First-principles data

crystal; space group; case; method; remark; result; expt.
Sn6GeSi5; Pm, monoclinic; Sb-for-Si substitution (site 3 of 5), 1/10 substitution; DFT (LDA); -; average DOS within approximately ±0.4 eV of the Fermi level 0.163 states/eV per atom; -
W3TaS3Se5; Pm, monoclinic; neutral missing W atom (next to 1 S and 5 Se), supercell size: 24 atoms; r2SCAN+D3(BJ); -; "mean outward relaxation of the nearest neighbours around the defect 0.028 Å; maximum host-atom displacement 0.488 Å"; -
Ba2NCl; R-3m, rhombohedral; O-for-Cl substitution, 25% O-doped; DFT-r2SCAN; -; M_tot per cell 1 Bohr magnetons; -
Pt4ZrS5Se5; Cm, monoclinic; -; rVV10; -; bulk modulus 44 GPa; -
RhNiF6; R-3, rhombohedral; Pt-for-Ni substitution, 1/4 substitution; DFT-r2SCAN; -; ΔE_sub 2.7 eV; -
MgPtGa3; I4mm; -; MACE-MPA-0 (machine-learned potential); -; "shear modulus (VRH average) 20.10 GPa; Hill Young's modulus E_H 55.24 GPa; elastic tensor component C11 80.30 GPa; elastic tensor component C12 66.75 GPa; elastic tensor component C13 54.89 GPa; elastic tensor component C33 163.1 GPa"; -
Ta3W12Mo; C2/m; Zr substituting for W (site 5 of 6), 1 in 36; DFT-HSE06; doubtful; ΔE_sub 1.1 eV; -
ZnMgFe4Mn2N2; I4/mmm, tetragonal; -; DFT (LDA); -; magnetic moment per atom 0.9 μ_B/atom; -
MnMg2I6; P-31m, trigonal; isolated sheet, 1 layer thick; DFT-HSE06; -; magnetic moment per atom 0.6 μ_B/atom; -
1:2 ordered perovskite barium magnesium tantalate; -; -; DFT-r2SCAN; -; "cell length a 5.781 Å; lattice constant c 7.103 Å"; a = 5.774, c = 7.094 Å (diffraction)
Cs2Li2HfSe4; C222; Sr substituting for Cs, 1 in 8; N12; -; "calculated max. energy gap near E_F 2.432 eV; calculated E_gap (HOMO-LUMO) 0.000 eV"; -
Cs2LiTlCl6; Fm-3m; -; RS-DDH; -; calculated E_gap (HOMO-LUMO) 3.870 eV; -